When Ba5Pd6Ge6 (Im-3m) is calculated with a learned potential, at 300 K with vibrations, on a structure that the potential relaxed and DFT didn't, the vibrationally corrected equilibrium volume at 300 K (machine learning interatomic potential) is 23.81 A^3/atom.
When Zr3Nb2NiBi3 (P63/mcm) is calculated with a learned potential, at 300 K with vibrations, on a structure that the potential relaxed and DFT didn't, the vibrationally corrected equilibrium volume at 300 K (machine learning interatomic potential) is 20.36 A^3/atom.
We ran a learned potential, at 300 K with vibrations, on a structure that the potential relaxed and DFT didn't on zinc metavanadate (Pbcn) and found that its vibrationally corrected equilibrium volume at 300 K (machine learning interatomic potential) is 10.15 A^3/atom. Experimentally, ZnV2O6 (C2) has a volume of 11.07 Å³/atom (diffraction).
When LaMgRh2 (Fm-3m) is calculated with a learned potential, at 300 K with vibrations, on a structure that the potential relaxed and DFT didn't, the vibrationally corrected equilibrium volume at 300 K (machine learning interatomic potential) is 18.90 A^3/atom.
We ran a learned potential, at 300 K with vibrations, on a structure that the potential relaxed and DFT didn't on TaNbSn (Cmcm) and found that its vibrationally corrected equilibrium volume at 300 K (machine learning interatomic potential) is 18.80 A^3/atom.
We ran a learned potential, at 300 K with vibrations, on a structure that the potential relaxed and DFT didn't on CaCu4P2 (P42/mnm) and found that its vibrationally corrected equilibrium volume at 300 K (machine learning interatomic potential) is 14.53 A^3/atom.
We ran a learned potential, at 300 K with vibrations, on a structure that the potential relaxed and DFT didn't on Ho2MgZrAs4 (P4/mmm) and found that its vibrationally corrected equilibrium volume at 300 K (machine learning interatomic potential) is 22.37 A^3/atom.
When KTlPb (P4/nmm) is calculated with a learned potential, at 300 K with vibrations, on a structure that the potential relaxed and DFT didn't, the vibrationally corrected equilibrium volume at 300 K (machine learning interatomic potential) is 35.26 A^3/atom.